DFT results

## MnGa4 [Im-3m]
PBE results
largest spin moment on one atom: 1.071 μB
experiment: ordered moment = 0.8 μB (cubic PtHg4 type, for Mn, 1.5 K, neutron powder diffraction)

## Ca2TiSnO6 [P4/mmm]
PBEsol results
formation energy: -2.65 eV per atom

## wurtzite GaN, +2% uniaxial strain along [1-100]
Stillinger-Weber (force field) results
lowest optical phonon at the zone centre (negative if imaginary): 170.2 cm⁻¹

## tetragonal BaO6PbZr2 [I-42m]
RPBE results
remark: doubtful
mean electron effective mass: 0.49 electron masses

## PdCoB [Fmmm]
PBE results
formation energy: 0.01 eV per atom

## S2W, 2D sheet, +6% uniaxial strain along a shortest lattice vector, other dimensions held
PBEsol results
density of states within about 0.2 eV of the Fermi level: 0.357 states/eV per atom
energy relative to the unstrained cell: 32.67 meV/atom
uniaxial stress, positive in tension: 5.215 N/m

## NiAs-type PtSb [P6_3/mmc], started as P63/mmc
PET-MAD-S 1.6 (machine-learned potential) results
formation energy: -0.43 eV per atom
experiment: formation enthalpy = -105 kJ/mol, or -0.545 eV/atom (298.15 K, direct synthesis calorimetry)

## orthorhombic O2Si [Pna2_1], +3% uniaxial strain along [001]
HSE06@PBE results
calculated band gap: 7.30 eV
experiment: unstrained O2Si (quartz, P3121): band gap = 9.0 eV (approximate)

## orthorhombic Fe7Pd [Cmmm]
PBE results
volume: 12.2 Å³ per atom

## CsMn2P2 [I4/mmm], -0.8% biaxial strain in the (001) plane
PW91 results
calculated band gap: 0.00 eV

## tetragonal Al4AsP2Sb [P-42m], -3.6% uniaxial strain along [110], other dimensions held
revPBE results
calculated band gap: 0.33 eV

## orthorhombic CdMg2Te5Zn2 [Imm2]
PBE0+D3(BJ)-ATM results
calculated smallest direct gap: 2.958 eV